Ca3ZnAl3 in C2/m was studied in DFT-r2SCAN, where its mean Bader basin volume (Ca) equals 16.1 Å³, its mean Bader basin volume (Zn) equals 28.1 Å³ and its mean Bader basin volume (Al) equals 33.8 Å³. MnGeO3 ilmenite was studied in r2SCAN+U, where its largest spin moment within a sphere equals 4.16 μB. Experiment gives it an ordered moment of 4.6 μB (for Mn, 4.2 K, time-of-flight neutron powder diffraction). Within DFT-r2SCAN, the Ba-Sc-Pt-Al compound BaScPt2Al in I-4m2, no. 119 is found to have a volume of 23 Å³/atom. CaRhPtGe2 (calcium rhodium platinum germanide) in I-4m2, no. 119 was studied in DFT-r2SCAN, where its nearest neighbours (Pt–Ge) equals 2.48 Å, its nearest neighbours (Rh–Ge) equals 2.48 Å and its nearest neighbours (Ca–Ge) equals 3.20 Å. the Y-Mg-Rh-Sn compound Y2MgRh4Sn3 in P-4m2, no. 115 was studied in DFT-r2SCAN, where its reflectance (450 nm) equals 49 %, its reflectance (550 nm) equals 53 %, its reflectance (633 nm) equals 51 % and its reflectance (650 nm) equals 51 %. Ba2Pt2Au in C2/c was studied in DFT-r2SCAN, where its nearest neighbours (Pt–Pt) equals 2.75 Å, its nearest neighbours (Pt–Au) equals 2.81 Å and its nearest neighbours (Ba–Pt) equals 3.14 Å. SmSF in P4/nmm, no. 129 was studied in GW (G0W0@r2SCAN) (remark: 4f levels left out), where its calculated least direct gap equals 2.88 eV, its quasiparticle weight at valence top equals 0.79 and its quasiparticle weight at conduction bottom equals 0.82. Measurements on it find a band gap of 2.53 eV (optical absorption edge). Within r2SCAN+U, ZnMnFe4O8 in F-43m is found to have a net magnetic moment of 1.1 μB/atom. In the lab, Mn0.5Zn0.5Fe2O4 (alloy, spinel, Fd-3m) shows a saturation moment per atom of 1 μB.